With PET-MAD-S 1.6 (machine-learned potential), we obtain for low quartz (silicon(IV) oxide) ((0001) plane strained biaxially by +3%) a volume of 13 Å³/atom. As measured, unstrained SiO2 (P3121) has a volume of 12.62 Å³/atom (diffraction).
With PBEsol, we obtain for tetragonal BeZnS₂ (P4̄m2) a volume of 17 Å³/atom.
With PET-OMAD-S+D3(BJ) (machine-learned potential), we obtain for berndtite (stannic sulfide) (P3̄m1) a volume of 21 Å³/atom.
Calculations on B2 ZrZn with PET-OMAD-S (machine-learned potential) yield a volume of 18 Å³/atom. When it is measured, the volume is 18.56 Å³/atom (diffraction).
With PBEsol, we obtain for AlB2-type tantalum diboride (P6/mmm) a volume of 9 Å³/atom. As measured, it has a volume of 8.90 Å³/atom (diffraction).
Calculations on AuCu3-type YIn₃ (Pm3̄m) with LDA yield a volume of 23 Å³/atom. In experiments on YIn3 (Pm-3m), the volume is 24.33 Å³/atom (diffraction).
Calculations on CuAu-type In₀.₅Ga₀.₅P with rev-vdW-DF2 yield a volume of 23 Å³/atom.
With PBE, we obtain for rock-salt lanthanum monosulphide (Fm3̄m) a volume of 25 Å³/atom. As measured, LaS (Fm-3m) has a volume of 24.24 Å³/atom (diffraction).
Calculations on chalcopyrite CuInSe2 (I-42d) with AM05 yield a volume of 25 Å³/atom. In the lab, it shows a volume of 24.24 Å³/atom (diffraction).
With r²SCAN, we obtain for CaMg2P2 (P-3m1) a volume of 22 Å³/atom.
With PET-OMat-S (machine-learned potential), we obtain for monoclinic GaAl₂P₂Sb (Cm) a volume of 24 Å³/atom.
Calculations on metallic silver ((001) plane strained biaxially by +0.75%) with PBEsol yield a volume of 17 Å³/atom. When unstrained Ag (Fm-3m) is measured, the volume is 17.06 Å³/atom (diffraction).
Calculations on zinc-blende AlAs (F-43m) (+1.5% uniaxial strain along [001]) with LAK yield a volume of 24 Å³/atom. In experiments on unstrained AlAs (F-43m), the volume is 22.67 Å³/atom (diffraction).
With PBE, we obtain for hexagonal PtTe (P6₃/mmc) a volume of 22 Å³/atom. As measured, it has a volume of 19.93 Å³/atom (diffraction).
Calculations on tetragonal LuBi₂O₄Br (P4/mmm) with LDA yield a volume of 16 Å³/atom. In experiments on LuBi2O4Br (P4/mmm), the volume is 16.82 Å³/atom (diffraction).
With PBEsol, we obtain for trigonal trimagnesium diantimonide a volume of 26 Å³/atom. In the lab, it shows a volume of 26.18 Å³/atom (diffraction).